DFT results

## BrF$_3$ (bromine trifluoride) (space group Cmc2$_1$)
LDA results
remark: doubtful: it relaxed to a cell whose proportions differ from the given one's by over 8%
cell volume per atom: 13.9 A^3/atom
measured: volume = 16.07 Å³/atom (diffraction)

## LiAg3Cl2Br2 (space group P4mm), -2% uniaxial strain along [100]
PET-OMAD-S (machine-learned potential) results
cell volume per atom: 21.1 A^3/atom